With DFT-r2SCAN, we obtain for Nb substituting for Ag in hcp Ag in P63/mmc (6.25% Nb) a density of states within about 0.4 eV of the Fermi level of 0.387 states/eV per atom.
Calculations on BaSnS3 in C2/m with MACE-MPA-0 (machine-learned potential) yield an elastic Debye temperature of 189.2 K.
Calculations on a Te-for-P substitution (site 2 of 4) in Ga₃Al₄P₄As₃ in R3m, No. 160 (site fraction 1/12) with DFT (LDA) (remark: doubtful: it includes the strain energy of another functional's geometry) yield a substitution energy of 1.3 eV.
Calculations on Ta₅W₃ (110) in P4/mmm, No. 123 (thickness t = 11.4 Å) with r²SCAN+SOC yield a surface energy of 2.9 J/m².
With TM, we obtain for Ga substituting for Al in ZrNiCuAl in F-43m (1 in 8) a density of states within about 0.4 eV of the Fermi level of 0.466 states/eV per atom.
With BEEF-vdW, we obtain for Mg3Tl4Al2 in C2/m a density of states within about 0.4 eV of the Fermi level of 0.404 states/eV per atom.
Calculations on a neutral Ta antisite on the Se site in a sheet of TaSe₂ (36-atom supercell) with DFT-r2SCAN (remark: doubtful) yield a work function of 5.5 eV.
With HSEsol, we obtain for the (100) surface of KGdPdO3 in C2/m (6.3 Å film) a largest spin moment on one atom of 6.930 μB.
With PET-MAD-S 1.6 (machine-learned potential), we obtain for Y₂RuIn₃ in P6₃/mmc, No. 194 a shear modulus (Hill average) of 49.82 GPa, a Young's modulus (Hill average) of 124.9 GPa, an elastic constant C11 of 130.8 GPa, an elastic constant C12 of 64.49 GPa, an elastic constant C13 of 49.25 GPa and an elastic constant C33 of 173.3 GPa.
Calculations on Sr₃SSe₂ (112̄0) in P3̄m1, No. 164 (thickness t = 6.5 Å) with r²SCAN+D3(BJ)-ATM yield an electron affinity of 2.3 eV.
Calculations on a B-for-C substitution in Ti₆C₂O in P4₂/mnm, No. 136 (12.5% B substitution) with OFR2 yield a density of states within about 0.4 eV of the Fermi level of 0.575 states/eV per atom.
With PET-OMAD-S (machine-learned potential), we obtain for a neutral C interstitial defect in Pt₂Cu₃ in C2/m, No. 12 (copper-rich, 30 atoms/cell) a defect formation energy of 1.9 eV.
Experiment gives Mg2SiO4 (Imma) a formation enthalpy of -2147 kJ/mol (powder, 298 K, drop-solution calorimetry). Calculations on beta-Mg₂SiO₄ with WC (remark: doubtful: it includes the strain energy of another functional's geometry) yield an energy of formation of -2.9 eV per atom.
With DFT-r2SCAN, we obtain for a neutral Ba antisite on the Mg site in BaMgGa₃ in I4̄m2, No. 119 (25-atom cell, chemical potentials of the pure elements) a defect formation energy of 1.7 eV.
Calculations on a neutral Se vacancy in Pb7SnS6Se2 in P2/m (32-atom cell) with GW (G0W0@r²SCAN) yield a calculated widest gap near the Fermi level of 0.404 eV and a calculated gap between filled and empty levels of 0.404 eV.
With optB88-vdW, we obtain for a Ga-for-In substitution in BaAu₂InBi in I4̄m2, No. 119 (site fraction 1/5) (remark: doubtful: it includes the strain energy of another functional's geometry) a substitution energy of 0.1 eV.